Task: estimate the HSE06 result for Ga substituting for Ge (site 3 of 4) in Ge₇Si₃ [I-4m2, No. 119] (site fraction 1/21) (remark: doubtful: the k-mesh, or the interpolation on it, may be too coarse).
Answer: theoretical largest gap near EF 0.689 eV

Task: estimate the N12-SX result for P substituting for As (5-fold site) in LaAs₅ [P2₁/m, No. 11] (site fraction 1/30).
Answer: theoretical largest gap near EF 0.232 eV and theoretical energy gap between occupied and unoccupied states 0.232 eV

Q: What does HSE06 give for Al substituting for Si (site 3 of 4) in SnGeSi4N8 [Pm] (1 in 8)?
A: The theoretical largest gap near EF is 3.433 eV, the theoretical energy gap between occupied and unoccupied states is 0.000 eV, the net magnetic moment of the simulation cell (spin only) is 0.998 Bohr magnetons and the largest atomic spin magnetic moment is 0.283 Bohr magnetons.

Task: estimate the DD-r2SCANH result for Hg substituting for In in InZn₂PN₄ [Pmn2₁, No. 31] (site fraction 1/4).
Answer: theoretical largest gap near EF 2.115 eV, theoretical energy gap between occupied and unoccupied states 0.413 eV, net magnetic moment of the simulation cell (spin only) 1 Bohr magnetons and largest atomic spin magnetic moment 0.359 Bohr magnetons

Q: What does HSE06 give for neutral antisite P on the Ga sublattice (site 3 of 4) in Ga₄BNP₄ [Cm, No. 8] (calculated in a cell of 30 atoms)?
A: The theoretical largest gap near EF is 1.059 eV and the theoretical energy gap between occupied and unoccupied states is 1.059 eV.

Task: estimate the DD-PBE0+SOC result for Ba substituting for Sr in strontium metasilicate [Pm-3m, No. 221] (site fraction 1/8).
Answer: theoretical largest gap near EF 5.500 eV and theoretical energy gap between occupied and unoccupied states 5.500 eV

Q: What does r2SCAN-L give for LuTaO4 [P2/c] (remark: doubtful: the result may owe much to the strain of another method's geometry)?
A: The theoretical largest gap near EF is 4.553 eV and the theoretical energy gap between occupied and unoccupied states is 4.553 eV.

When undoped LaScO3 (Pnma) is measured, the band gap is 6.0 eV (onset of optical conductivity).
Task: estimate the LDA result for P substituting for O (4-fold site) in orthorhombic lanthanum scandate [Pnma, No. 62] (site fraction 1/24).
Answer: theoretical largest gap near EF 2.417 eV and theoretical energy gap between occupied and unoccupied states 0.276 eV

Task: estimate the DD-r2SCANH result for Sb substituting for Sn in SnCaP₂O₈ [C2/m, No. 12] (site fraction 1/4) (remark: doubtful).
Answer: theoretical largest gap near EF 3.126 eV

Q: What does HSE06 give for NbCs₂SBr₅ [I4mm, No. 107]?
A: The theoretical largest gap near EF is 2.420 eV and the theoretical energy gap between occupied and unoccupied states is 2.420 eV.

Task: estimate the r2SCAN+rVV10 result for P substituting for Sb in Ga4GeSb2Te [I-42m] (1 in 10).
Answer: theoretical largest gap near EF 0.635 eV and theoretical energy gap between occupied and unoccupied states 0.635 eV

Q: What does PBEsol give for neutral antisite Ni on the Mg sublattice in NiMg₆O₈ [Fm-3m, No. 225] (calculated in a cell of 30 atoms) (remark: doubtful)?
A: The theoretical largest gap near EF is 0.260 eV.

In the lab, Bi8K2Se13 (phase not stated) shows a band gap of 0.76 eV.
Task: estimate the HSE06 result for alpha-Bi₈K₂Se₁₃.
Answer: theoretical largest gap near EF 1.359 eV and theoretical energy gap between occupied and unoccupied states 1.359 eV

Task: estimate the HSE06 result for Se substituting for Bi (12-fold site) in Bi₂Ba₅O₂ [P4/mmm, No. 123] (site fraction 1/8).
Answer: theoretical largest gap near EF 0.584 eV and largest atomic spin magnetic moment 0.012 Bohr magnetons

Task: estimate the TPSS result for a neutral vacant Mg site (3-fold site) in Al₂Mg₂CaN₄ [Cm, No. 8] (calculated in a cell of 27 atoms).
Answer: theoretical largest gap near EF 1.602 eV and theoretical energy gap between occupied and unoccupied states 0.000 eV

Measurements on Sb2S2Se (alloy, Pnma) find a band gap of 1.42 eV (film, optical transmission).
Task: estimate the HSE06+D3(BJ) result for a neutral Sb vacancy (3-fold site) in Sb2S2Se [C2/m] (30-atom cell).
Answer: theoretical largest gap near EF 1.369 eV and theoretical energy gap between occupied and unoccupied states 0.000 eV

Task: estimate the r2SCAN0 result for TiSe₅ [Cmcm, No. 63] (remark: doubtful: the k-mesh, or the interpolation on it, may be too coarse).
Answer: theoretical largest gap near EF 0.423 eV and theoretical energy gap between occupied and unoccupied states 0.423 eV

When undoped Na2Te3Mo3O16 (C2) is measured, the band gap is 2.95 eV.
Q: What does HSE06 give for a neutral O vacancy (site 6 of 8) in Na2Te3Mo3O16 [C2] (24-atom cell) (remark: doubtful: the run may have ended in a false, metastable or unconverged electronic or spin state)?
A: The theoretical largest gap near EF is 2.330 eV, the theoretical energy gap between occupied and unoccupied states is 2.330 eV and the net magnetic moment of the simulation cell (spin only) is 2 Bohr magnetons.

Task: estimate the LDA result for S substituting for As (site 4 of 4) in Al₂PAs [P1, No. 1] (site fraction 1/8).
Answer: theoretical largest gap near EF 1.453 eV and theoretical energy gap between occupied and unoccupied states 0.000 eV

Task: estimate the TM result for Ge substituting for As (site 2 of 3) in AlGa₂As₃ [C2, No. 5] (site fraction 1/24).
Answer: theoretical largest gap near EF 1.068 eV and theoretical energy gap between occupied and unoccupied states 0.000 eV

Q: What does DD-PBE0 give for N substituting for O (next to 1 Hf and 2 Sn) in HfSn2GeO8 [P-4m2] (1 in 16)?
A: The theoretical largest gap near EF is 3.346 eV, the theoretical energy gap between occupied and unoccupied states is 3.346 eV, the net magnetic moment of the simulation cell (spin only) is 1 Bohr magnetons and the largest atomic spin magnetic moment is 0.595 Bohr magnetons.

As measured, undoped SnSrP2O8 (phase not stated) has an optical gap of 3.76 eV (UV absorption edge, UV-Vis absorption).
Task: estimate the HISS result for As substituting for P in SnSrP₂O₈ [C2/m, No. 12] (site fraction 1/6).
Answer: theoretical largest gap near EF 6.653 eV and theoretical energy gap between occupied and unoccupied states 6.653 eV

Q: What does PBEsol give for a neutral vacant As site in Na₂CsAs [Pmmn, No. 59] (calculated in a cell of 32 atoms) (remark: doubtful: the moment doesn't fit the electron count, so bands are partly filled on this k-mesh)?
A: The theoretical largest gap near EF is 0.304 eV and the theoretical energy gap between occupied and unoccupied states is 0.000 eV.

Task: estimate the PBE0 result for Se substituting for O (next to 3 Ga) in ZnGa2GeO6 [P-3m1] (1 in 24).
Answer: theoretical largest gap near EF 1.840 eV and theoretical energy gap between occupied and unoccupied states 1.840 eV